BaHfAs2 (P6_3/mmc)
functional: DFT-PBEsol
lowest optical-branch frequency at the BZ center (negative for an imaginary mode): 49.89 cm^-1

NbO (Pm-3m), +3% biaxial strain in the (110) plane, other dimensions held
functional: PBEsol+DMFT
maximum long-time d-shell magnetic moment in the paramagnetic phase: 0.141 μ_B
max. d-shell μ_inst: 1.593 μ_B
quasiparticle mass renormalisation: 1.148

AgInSeTe (R3m)
functional: DFT-r2SCAN
calculated density: 5.733 g cm⁻³
average nearest-neighbor distance: 2.632 Å
a: 4.468 Å
c: 21.58 Å
average distance from the Ag site to its 3 nearest neighbors: 2.613 Å

Y2IrRh (Fm-3m)
functional: DFT-HSE06
calculated electronic band gap: 0.00 eV

La2O2Se (I4/mmm)
functional: DD-RSH-CAM
calculated lowest direct bandgap: 3.954 eV

CdHgZnSe3 (Imm2)
functional: DFT-PBEsol
average volume per atom: 26.3 Å3/atom

CsRbAg2S2 (P4mm)
functional: r²SCAN+D4
formation enthalpy: -0.75 eV/atom

ZrNbO4F (P222_1)
functional: SevenNet-l3i5 (machine-learned potential)
Hill-averaged shear modulus GH: 54.63 GPa
E_Hill: 143.9 GPa
Poisson's ratio (Hill): 0.317
longitudinal wave velocity of the polycrystalline aggregate: 6.699 km/s
vt (polycrystal): 3.469 km/s
θD^el: 480.1 K

Na3Sr3AsSb2 (P-62m), at 6 GPa
functional: r²SCAN+SOC
calculated lowest direct bandgap: 1.336 eV

K2CuIrH6 (P-3m1), +1% biaxial strain in the (0001) plane
functional: evGW0@PBEsol
calculated electronic band gap: 3.74 eV

HfSi (Cmcm)
functional: PET-OMAD-S (machine-learned potential)
remark: without LO-TO splitting
highest phonon wavenumber at q = 0 (without LO–TO splitting): 399 cm^-1

Cu5InAl4 (P4/mmm)
functional: TM
remark: doubtful: the cell isn't fully relaxed
D(E) averaged from about 0.2 eV below to about 0.2 eV above EF: 0.283 states/eV per atom

InGa3N4 (Amm2)
functional: DFT-HSE06
calculated lowest direct bandgap: 1.957 eV
measured: InGa3N4 (alloy, P63mc): band gap = 2.55 eV (film, 105 nm, 295 K, optical transmission)

LiCdSeI (R3m), on the lattice of LiHgSeI
functional: evGW0@r²SCAN
calculated lowest direct bandgap: 2.786 eV

BaW2O6 (C2/m)
functional: DFT-PBEsol
average volume per atom: 14.9 Å3/atom

Ti4GaSiN2 (P-6m2)
functional: DFT-PBEsol
elastic stiffness c33: 323.5 GPa
elastic stiffness c44: 143.6 GPa
Poisson's ratio (Hill): 0.239
longitudinal wave velocity of the polycrystalline aggregate: 7.936 km/s
vt (polycrystal): 4.649 km/s
θD^el: 663.9 K